We ran r2SCAN+SOC on a (100)-oriented surface of Hf2PdSi2 (space group #71) (d_slab = 7.6 Å) and found that its density of states within about 0.2 eV of the Fermi level is 0.756 states/eV per atom.
When a (110)-oriented surface of Hf6N5 (space group #12) (d_slab = 9.1 Å) is calculated with SOGGA, the density of states within about 0.2 eV of the Fermi level is 0.434 states/eV per atom.
When Ni4Zn (space group #166) is calculated with HSE (remark: doubtful: the cells may be in different spin or electronic states, so their differences needn't come from the stated change), the density of states within about 0.2 eV of the Fermi level is 0.339 states/eV per atom, the spin polarisation near the Fermi level is -37.60 % and the largest spin moment on one atom is 1.105 μB.
When ZrSeTe (space group #12) is calculated with rev-vdW-DF2, the density of states within about 0.2 eV of the Fermi level is 0.175 states/eV per atom.
When a (100)-oriented surface of BaPt2Al2 (space group #129) (d_slab = 8.9 Å) is calculated with MS1 (remark: doubtful), the density of states within about 0.2 eV of the Fermi level is 0.429 states/eV per atom.
When Ca2Ir2InSn3 (space group Cm) is calculated with r2SCAN+D3(BJ)-ATM, the density of states within about 0.2 eV of the Fermi level is 0.365 states/eV per atom.
When a (11-20)-oriented surface of Ti2InN (space group #160) (d_slab = 9.1 Å) is calculated with r²SCAN, the density of states within about 0.2 eV of the Fermi level is 0.573 states/eV per atom.
We ran vdW-DF2 on a film, in (110) orientation, of TiRh8 (approximately 11 Å thick, {100} in cubic notation, with ruthenium replacing the outermost rhodium) and found that its density of states within about 0.2 eV of the Fermi level is 1.374 states/eV per atom.
We ran vdW-DF2 on MnFeSi2 (space group #4) and found that its density of states within about 0.2 eV of the Fermi level is 0.678 states/eV per atom, its spin polarisation near the Fermi level is -44.49 % and its largest spin moment on one atom is 0.740 μB.
In the lab, CrN (Fm-3m) shows an ordered moment of 2.4 μB (for Cr, in the orthorhombic phase below the Néel point, by neutron diffraction). We ran HSE on B1 CrN (remark: not the ground state) and found that its density of states within about 0.2 eV of the Fermi level is 0.098 states/eV per atom, its spin polarisation near the Fermi level is 77.56 % and its largest spin moment on one atom is 2.832 μB.
When a (100)-oriented surface of CoZnSn (space group #40) (d_slab = 10.3 Å) is calculated with r2SCAN+rVV10, the density of states within about 0.2 eV of the Fermi level is 0.607 states/eV per atom.
When a (10-11)-oriented surface of Cu7Al6 (space group #166) (d_slab = 8.3 Å) is calculated with GGA-PBEsol, the density of states within about 0.2 eV of the Fermi level is 0.341 states/eV per atom.